Simulation summary

formula & symmetry & system & method & cell volume per atom [Å³/atom] & lab value \\
\hline
W3MoS2Se6 & P3m1 & -0.75% biaxial strain in the (0001) plane & HSE06+D3(BJ) & 18.1 & - \\
tetragonal zirconium(II) oxide (ZrO) & P4/nmm, tetragonal & - & HSE06 & 12.7 & ZrO (Fm-3m): volume = 12.33 Å³/atom (diffraction) \\
tetragonal Lu10CuAu & I4/mmm, tetragonal & uniaxially strained by -1.2% along [001] & HSE06 & 27.7 & - \\
triclinic Sc4Al3InO12 & P-1, triclinic & - & PBEsol & 9.9 & - \\
rhombohedral perovskite cesium tribromogermanate & - & - & SOGGA & 32.3 & - \\
tetragonal TaWGe & P4/nmm, tetragonal & - & r2SCAN+SOC & 16.4 & - \\
1T-titanium(IV) selenide & - & uniaxially strained by +3.6% along [11-20] & rVV10 & 22.8 & unstrained TiSe2 (P-3m1): volume = 21.60 Å³/atom (diffraction) \\
tetragonal dihafnium silicide (Hf2Si) & I4/mcm, tetragonal & +1.2% isotropic strain within the (001) plane & HSEsol & 18.6 & - \\
monoclinic InGa3As2N2 & Pm, monoclinic & - & HSE06 & 17.5 & - \\
tetragonal ordered Mg0.5Zn0.5Se & P-4m2, tetragonal & 1/1 superlattice & r2SCAN & 24.4 & - \\
monoclinic RbLiZnS2 & C2/c, monoclinic & - & r2SCAN & 22.3 & - \\
orthorhombic Zr5Ru & Cmmm, orthorhombic & - & HISS & 21.4 & - \\
Ag2CdSnSe2S2 & Pm & - & LDA & 24.8 & - \\
cubic AlPdNiIn & F-43m, cubic & - & HSE06 & 14.8 & - \\
rhombohedral ordered Mg0.6Hg0.4Te & R3m, rhombohedral & - & PET-MAD-S 1.6 (machine-learned potential) & 34.5 & - \\
orthorhombic barium diazide (BaN6) & Fddd, orthorhombic & - & r2SCAN-L & 17.0 & - \\
rhombohedral carbon dioxide (CO2) & R-3m, rhombohedral & at 6 GPa & rVV10 & 10.9 & CO2 (Pa-3) at ambient pressure: volume = 14.82 Å³/atom (150 K, diffraction) \\
cubic NbMo & Fd-3m, cubic & - & r2SCAN & 16.6 & - \\
hexagonal NaAlBiH & P63mc, hexagonal & - & PBEsol & 23.2 & - \\
GeSi5C5Sn & P3m1 & +1.6% biaxial strain in the (0001) plane & PBEsol & 12.8 & - \\
tetragonal LuIn2Al & P4/mmm, tetragonal & - & optB88-vdW & 22.7 & - \\
LaYCu2O4 & P-6m2 & 2 + 2 superlattice & SevenNet-l3i5 (machine-learned potential) & 17.1 & - \\
Sc2HfC2 & Immm & - & AM05 & 14.9 & - \\
trigonal Hf3PtZn2 & P-3m1, trigonal & - & PBEsol & 17.6 & - \\
orthorhombic distrontium copper trioxide (Sr2CuO3) & Immm, orthorhombic & - & r2SCAN & 14.5 & volume = 14.54 Å³/atom (diffraction) \\
Mg2Si2PSbAs2 & C2 & - & r2SCAN & 24.2 & - \\
CuGaS2 & R-3m & - & r2SCAN & 19.2 & CuGaS2 (I-42d): volume = 18.72 Å³/atom (diffraction) \\
orthorhombic V5Ru & Cmmm, orthorhombic & -0.75% isotropic strain within the (100) plane & PBEsol & 12.8 & - \\
trigonal Rb2KCl3 & P-3m1, trigonal & - & PET-MAD-S 1.6 (machine-learned potential) & 34.4 & - \\
Ga3PAs2 & I-4m2 & - & PET-OMat-S+D3(BJ) (machine-learned potential) & 22.0 & - \\
tetragonal RbNaMgCl4 & I4mm, tetragonal & - & optB88-vdW & 27.2 & - \\
monoclinic Zr2CoSi2 & C2/m, monoclinic & uniaxially strained by +1.6% along [010] & r2SCAN & 16.0 & - \\